Computed values

Within PBEsol, nickel (0001) (R-3m, rhombohedral) (film 12.0 angstroms in thickness) is found to have a surface energy σ of 2.26 J m⁻². In the lab, Ni (Fm-3m) shows a mean surface energy of 2.28 J/m².
A 2D form of Mo2SeTe3 (Pm, monoclinic) (layer count 2) was studied in SG4, where its average DOS within approximately ±0.2 eV of the Fermi level equals 0.284 states/eV per atom.
As_S in KRbS (Pnma, orthorhombic) (1 in every 8 substituted) was studied in PBEsol, where its total spin moment ms of the cell equals 1 μ_B and its largest atomic spin magnetic moment equals 0.628 μ_B.
Within rev-vdW-DF2, PbAgCs2Br3Cl3 (Fmm2, orthorhombic) is found to have an average DOS within approximately ±0.4 eV of the Fermi level of 0.168 states/eV per atom.
Within r2SCAN+rVV10, NiPdLaSb2 (P4/nmm, tetragonal) is found to have an average DOS within approximately ±0.4 eV of the Fermi level of 0.409 states/eV per atom.
Within r²SCAN, In substituting for W (site 2 of 2) in monoclinic WO3 (P21/c) (1 in 8) (remark: doubtful) is found to have a total spin moment ms of the cell of 0.072 μ_B and a largest atomic spin magnetic moment of 0.016 μ_B.
A substitutional K impurity at the Rb site in HoNaRb2F6 (Fm-3m) (site fraction 1/6) was studied in revPBE0, where its total spin moment ms of the cell equals 12 μ_B and its largest atomic spin magnetic moment equals 3.941 μ_B.
Within PBEsol, CdIn4As4Se (R3m) is found to have a lowest optical-branch frequency at the BZ center (negative for an imaginary mode) of 28.73 cm-1.
Within PBEsol, ferroelectric orthorhombic hafnia (110) (film 3.6 angstroms in thickness) is found to have a surface energy σ of 1.24 J m⁻².
Neutral Ru_Ga (next to 3 Ru and 6 Sc) in GaRuSc (P-62m, hexagonal) (relative to the pure elements, supercell of 27 atoms) was studied in PET-MAD-S 1.6 (machine-learned potential), where its energy of formation equals 1.88 eV.
strontium stannate (110) (Cmcm, orthorhombic) (film 9.2 angstroms in thickness) was studied in HISS, where its IP equals 6.53 eV. In experiments on SrSnO3 (Pnma), the ionisation energy is 7.923 eV (film, 11 nm, in situ UPS).
Within LAK, CaLi2I4 (110) (C2/m, monoclinic) (film 13.0 angstroms in thickness) is found to have an electron affinity of 2.42 eV.
Within r²SCAN, Zr2NiAu3Al2 (P3m1) is found to have an E_form of -0.62 eV/atom.
Within WC, Cu3Ag2 (110) (P4/mmm, tetragonal) (film 7.9 angstroms in thickness) (remark: doubtful) is found to have an average DOS within approximately ±0.2 eV of the Fermi level of 0.343 states/eV per atom.
Ga_Ag in monoclinic silver(I) carbonate (1 in every 12 substituted) was studied in r²SCAN, where its energy of substitution equals -1.09 eV.
Within r²SCAN, Cd2Li2RbCsTe4 (C222, orthorhombic) is found to have a compression modulus of 20 GPa.
Pt4V (101) (I4/m, tetragonal) (film 9.8 angstroms in thickness) was studied in r²SCAN, where its work function φ equals 5.12 eV.
Within optB88-vdW, neutral Ga_S in GaCu2BaS4 (I-42m, tetragonal) (relative to the pure elements, supercell of 32 atoms) (remark: doubtful: it includes the strain energy of another functional's geometry) is found to have an energy of formation of 2.05 eV.
Within MS-B86bl, a (010) film of HfZr3Nb (about 14 Å thick (on the ordered crystal's own axes)) is found to have a work function φ of 3.63 eV.
Within DD-r2SCANH, AlZn2AgO4 (I-42m, tetragonal) is found to have a computed largest Eg near the Fermi energy of 2.877 eV and a computed occupied-unoccupied gap of 2.877 eV.
Within HSE06, Ag_Cu (next to 8 Al and 2 Ru) in Al8Cu2IrRu (P422, tetragonal) (1 in every 8 substituted) is found to have an energy of substitution of 0.99 eV.
Within MACE-MPA-0 (machine-learned potential), Sn4P5N3 (R3, rhombohedral) (remark: doubtful: it relaxed to a cell whose proportions differ from the given one's by over 8%) is found to have a mean atomic volume of 18.7 Å^3/atom.
Within r²SCAN, Al2EuGe2 (P-3m1, trigonal) is found to have an average DOS within approximately ±0.4 eV of the Fermi level of 1.254 states/eV per atom, a spin polarization near EF of 92.19 % and a largest atomic spin magnetic moment of 6.472 μ_B.
ThCr2Si2-type Ru2BaAs2 (101) (I4/mmm, tetragonal) (film 11.8 angstroms in thickness) was studied in PBEsol, where its surface energy σ equals 1.42 J m⁻².